DFT results

1. CdCoS₂ in I-42d, No. 122: r²SCAN+rVV10 shear modulus μ 24 GPa, Young's modulus 64 GPa
2. ThNi₂Ir₃(11-21) in P6/mmm, No. 191, spin-paired calculation: DFT (r2SCAN) surface energy γ 2.28 J/m²
3. Ta₂Co₅Ir in P4/mmm, No. 123: DFT (r2SCAN) bulk modulus B0 258 GPa
4. bcc niobium: DFT (r2SCAN) formation energy from the elements 0.00 eV/atom
5. PbGaF₇ in P2₁, No. 4: hybrid DFT (HSE06) calculated VBM–CBM gap 3.53 eV
6. NaGdI₄ in P2/m, No. 10: an estimate of Ce³⁺'s light (PBEsol ΔSCF and a learned potential's force constants, scaled to measurement) estimated Ce³⁺ 5d–4f photoluminescence (PL) energy 2.82 eV
7. BaPtAl₄Si₂ in P4/mmm, No. 123: DFT (r2SCAN) formation energy from the elements -0.63 eV/atom
8. Sc₆CoSb₂ in P-62m, No. 189: DFT (r2SCAN) formation energy from the elements -0.66 eV/atom
9. samarium dititanate(001) in P2₁, No. 4: the study of adsorption in HSE06 (starting from r²SCAN's structures) adsorption energy E_ads of OH calculated with the HSE06 hybrid functional 1.98 eV
10. CoCu₇Al₆ in R-3m, No. 166: DFT (r2SCAN) formation energy from the elements -0.26 eV/atom
11. BaLaAlO4 in P212121, (011) surface: DFT (r2SCAN) E_vac − E_VBM 4.54 eV
12. Ta₃₅WN₁₈ in P1, No. 1: DFT (r2SCAN) bulk modulus B0 302 GPa
13. Li4Al2SbTe2I3 in P-4m2: DD-RSH-CAM with spin-orbit coupling calculated VBM–CBM gap 2.63 eV
14. TiV₂Tc₂Co in P-3m1, No. 164: DFT (r2SCAN) formation energy from the elements -0.40 eV/atom
15. CoOs₃As₈ in P2/m, No. 10: DFT (r2SCAN) net magnetization 0.00 μB per atom
16. LaScSb in I4/mmm, No. 139: DFT (r2SCAN) formation energy from the elements -1.04 eV/atom